DFT results

Compound	Symmetry	System	measured	Theory	Remark	Result
Ga3Al2N5	R3m	+0.75% biaxial strain in the (0001) plane	-	r²SCAN+rVV10	-	hole effective mass mh* harmonically averaged over directions 0.568 m_0
Ta₃As₅	Pmmm	under 4 GPa pressure	-	DFT (LDA)	-	density of electronic states g(E) within roughly 0.2 eV on either side of the Fermi level 0.531 states/eV per atom
ordered Mo₀.₆₂₅W₀.₃₇₅	Im3̄m	-	-	DFT-PBE	-	lattice constant a 6.334 Å; calculated density 13.48 g/cm3; average nearest-neighbor distance 2.743 Å
Li2ClF	P4/mmm	-1.5% uniaxial strain along [100]	-	PBE+D3(BJ)	-	V/N 12.5 Å³ per atom
ordered GaTe₀.₅Se₀.₅	P3m1	under 2 GPa pressure	-	PBE+D3(BJ)	-	V/N 25.6 Å³ per atom
CsCl (cesium chloride)	Pm3̄m	biaxially strained by -4.5% in the (110) plane	CsCl (Pm-3m): highest zone-centre phonon = 101 cm⁻¹ (film, far-infrared transmission)	DFT-PBE	without LO-TO splitting	highest phonon wavenumber at q = 0 (without LO–TO splitting) 115 cm⁻¹
Pb₆SnS₇	R3̄	-	-	DFT-PBEsol	-	V/N 25.4 Å³ per atom
PbGe	F-43m	-	-	rev-vdW-DF2	-	bulk modulus K 35 GPa
MgCdZn₂O₄	Pm	-	-	PW91	doubtful: it includes the strain energy of another functional's geometry	E_f -1.65 eV atom⁻¹
CuGaSSe	Cc	biaxially strained by -2.4% in the (100) plane	unstrained CuGaSSe (I-42d): optical gap = 1.92 eV (temperature not clearly stated, probably 77 K, absorption)	B3LYP	-	computed VBM–CBM gap 1.90 eV
FeNiB2	I-4m2	+3.6% biaxial strain in the (100) plane	-	vdW-DF-C09	-	density of electronic states g(E) within roughly 0.2 eV on either side of the Fermi level 0.635 states/eV per atom; spin polarization P close to the Fermi level -27.09 %; maximum local spin moment 1.394 μB
NaCl-type indium monotelluride	-	under 4 GPa pressure	-	DFT (LDA)	-	density of electronic states g(E) within roughly 0.2 eV on either side of the Fermi level 0.408 states/eV per atom
CuO (copper(II) oxide)	F4̄3m	-	-	DFT-PBEsol	-	bulk modulus K 159 GPa
ordered SnTe₁.₅S₀.₅	Cm	biaxially strained by +3% in the (010) plane	-	rev-vdW-DF2	-	density of electronic states g(E) within roughly 0.4 eV on either side of the Fermi level 0.525 states/eV per atom; mean in-plane stress σ∥ (positive = tensile) 0.933 GPa
ordered Sc₀.₈In₀.₂N	R3̄m	-1% uniaxial strain parallel to [112̄0]	-	DFT (LDA)	-	V/N 11.1 Å³ per atom
Ti₃MoSi₃Ge	Pm	biaxially strained by +2% in the (001) plane	-	DFT-PBE	-	computed VBM–CBM gap 0.00 eV
trigonal tellurium	P3₁21	-4.5% uniaxial strain parallel to [11̄00]	unstrained Te (P3121): band gap = 0.34 eV (300 K)	r²SCAN+D4	-	computed VBM–CBM gap 0.30 eV
PbAs₂O₂Te₂	R3̄m	-	-	DFT (LDA)	-	computed VBM–CBM gap 0.43 eV
ordered Cd₀.₅Zn₀.₅S	P3m1	at the lattice parameters of CdZnSe₂	-	DFT-PBEsol	without LO-TO splitting	highest phonon wavenumber at q = 0 (without LO–TO splitting) 263 cm⁻¹
TiSi₃O₈	C2	-	-	DFT (LDA)	doubtful	lattice constant a 7.248 Å; unit-cell parameter c 7.271 Å
WGeSiS₆	P2	-	-	DFT (LDA)	-	average electron effective mass 0.61 m_0
ordered PbS₀.₇₅Se₀.₂₅	Pm	-	-	PET-OMAD-S (machine-learned potential)	doubtful; without LO-TO splitting	highest phonon wavenumber at q = 0 (without LO–TO splitting) 101 cm⁻¹
Ru3SiGe4	P3m1	-	-	DFT-PBE	-	density of electronic states g(E) within roughly 0.2 eV on either side of the Fermi level 0.729 states/eV per atom
Cu3Au-type Pt₃Zn	-	+1% uniaxial strain parallel to [001]	-	DFT-PBE	doubtful	mean Fermi speed 4.074 10⁵ m/s